{"formula": "orthorhombic ordered Mg0.5Zn0.5O", "sg": "Pmma", "case": "+1% (100) biaxial strain", "xc": "LDA (VWN)", "theoretical band gap [eV]": 1.42, "experiment": "Mg0.5Zn0.5O (alloy): band gap 4.5 eV (film, metastable solid solution)"}
{"formula": "cubic cesium lead bromide", "case": "under uniaxial strain of +1.6% in the [111] direction", "xc": "PW91", "hole mass (harmonic mean over directions) [m_e]": 0.174, "energy relative to the unstrained cell [meV/atom]": 0.395, "uniaxial stress, positive in tension [GPa]": 0.188, "experiment": "unstrained CsPbBr3 (Pnma): hole mass 0.26 m_e (angle-resolved photoelectron spectroscopy)"}
{"formula": "cubic ordered Cd0.5Zn0.5In2O4", "sg": "F-43m", "xc": "SevenNet-l3i5 (machine-learned potential)", "remark": "without LO-TO splitting", "top optical phonon [cm-1]": 591}
{"formula": "Zn3S2Se", "sg": "P3m1", "xc": "r2SCAN0+D4", "theoretical smallest direct gap [eV]": 3.444}
{"formula": "rhombohedral Ti5CN4", "sg": "R-3m", "case": "with the lattice vectors of Hf5CN4", "xc": "PBE", "density of states within about 0.2 eV of the Fermi level [states/eV per atom]": 0.497}
{"formula": "WMoTe4", "case": "sheet, +0.8% biaxial strain in its plane", "xc": "HSE06", "ionization energy [eV]": 5.14}
{"formula": "tetragonal dinickel boride", "sg": "I4/mcm", "xc": "LDA", "volume [Å³/atom]": 8.3, "experiment": "volume 8.82 Å³/atom (diffraction)"}
{"formula": "cubic Sr2MgTeO6", "sg": "Fm-3m", "case": "with the lattice vectors of MgBa2TeO6", "xc": "r2SCAN", "remark": "doubtful", "hole mass (harmonic mean over directions) [m_e]": 1.224}
{"formula": "orthorhombic tungsten vanadium silicide (WVSi2)", "sg": "Pmc21", "xc": "PBEsol", "net moment [μB/atom]": 0.17}
{"formula": "wurtzite Si0.5Ge0.5", "case": "-2.4% (0001) biaxial strain", "xc": "GFN1-xTB (tight binding)", "remark": "without LO-TO splitting", "top optical phonon [cm-1]": 359, "experiment": "Si0.5Ge0.5 (diamond-type random alloy, Fd-3m): highest zone-centre phonon 490 cm⁻¹ (film, 300 K, Raman scattering)"}
{"formula": "orthorhombic potassium sodium chloride (KNa2Cl3)", "sg": "Immm", "xc": "PBEsol", "remark": "without LO-TO splitting", "top optical phonon [cm-1]": 212}
{"formula": "cubic niobium aluminum arsenide (Nb6AlAs)", "sg": "Pm-3", "xc": "LDA", "volume [Å³/atom]": 16.5}
{"formula": "monoclinic magnesium zinc oxide (MgZn5O6)", "sg": "Cm", "case": "+0.8% (001) biaxial strain", "xc": "PBE", "hole mass (harmonic mean over directions) [m_e]": 0.581, "energy relative to the unstrained cell [meV/atom]": 0.825, "mean in-plane stress, positive in tension [GPa]": 1.342}
{"formula": "ZrTiO4", "sg": "Pmma", "case": "-4.5% biaxial strain in the (001) plane, other dimensions held", "xc": "r2SCAN", "energy relative to the unstrained cell [meV/atom]": 85.17, "mean in-plane stress, positive in tension [GPa]": -26.28}
{"formula": "tetragonal yttrium palladium aluminum oxide (YPdAlO4)", "sg": "I4mm", "xc": "MACE-MPA-0 (machine-learned potential)", "remark": "without LO-TO splitting", "top optical phonon [cm-1]": 726}
{"formula": "PbSnSb2", "sg": "R3m", "case": "at 2 GPa", "xc": "PET-MAD-S 1.6+D3(BJ) (machine-learned potential)", "volume [Å³/atom]": 37.4}
{"formula": "orthorhombic intermetallic Fe2Ir3PdNi2", "sg": "Pmm2", "xc": "WC", "remark": "not the ground state", "net moment [μB/atom]": 0.93}
{"formula": "2H-silicon carbide", "sg": "P63mc", "case": "under uniaxial strain of -1.2% in the [1-100] direction", "xc": "PBEsol", "energy relative to the unstrained cell [meV/atom]": 2.255, "uniaxial stress, positive in tension [GPa]": -5.777}
{"formula": "rhombohedral ZnSiPAs", "sg": "R3m", "xc": "PBE", "density of states at the Fermi level [states/eV per atom]": 0.275, "mean Fermi velocity [10⁵ m/s]": 4.448}
{"formula": "rhombohedral LaAlO3", "sg": "R-3c", "case": "+3% biaxial strain in the (0001) plane", "xc": "r2SCAN", "volume [Å³/atom]": 11.4, "experiment": "unstrained LaAlO3 (R-3c): volume 10.85 Å³/atom (diffraction)"}
{"formula": "Na2Re2AsP", "sg": "P4mm", "case": "+1.5% biaxial strain in the (001) plane", "xc": "r2SCAN", "density of states within about 0.2 eV of the Fermi level [states/eV per atom]": 0.481}
{"formula": "InAlP2", "sg": "P-4m2", "case": "+2% uniaxial strain along [001], other dimensions held", "xc": "GFN1-xTB (tight binding)", "energy relative to the unstrained cell [meV/atom]": 2.652, "uniaxial stress, positive in tension [GPa]": 1.771}
{"formula": "monoclinic calcium titanium chloride (CaTiCl5)", "sg": "C2/c", "case": "under uniaxial strain of +1.5% in the [001] direction", "xc": "PBEsol", "lattice constant a [Å]": 10.95, "lattice constant b [Å]": 7.728, "lattice constant c [Å]": 9.391, "density [g/cm³]": 2.435, "mean distance to the nearest neighbour [Å]": 2.428, "shortest distance from Ti to its first shell of neighbours [Å]": 2.338}
{"formula": "orthorhombic intermetallic FeCoPdMn", "sg": "Pmmm", "xc": "LDA", "density of states within about 0.2 eV of the Fermi level [states/eV per atom]": 1.046, "mean Fermi velocity [10⁵ m/s]": 2.759, "spin polarisation near the Fermi level [%]": -53.06, "largest spin moment on one atom [μB]": 3.293}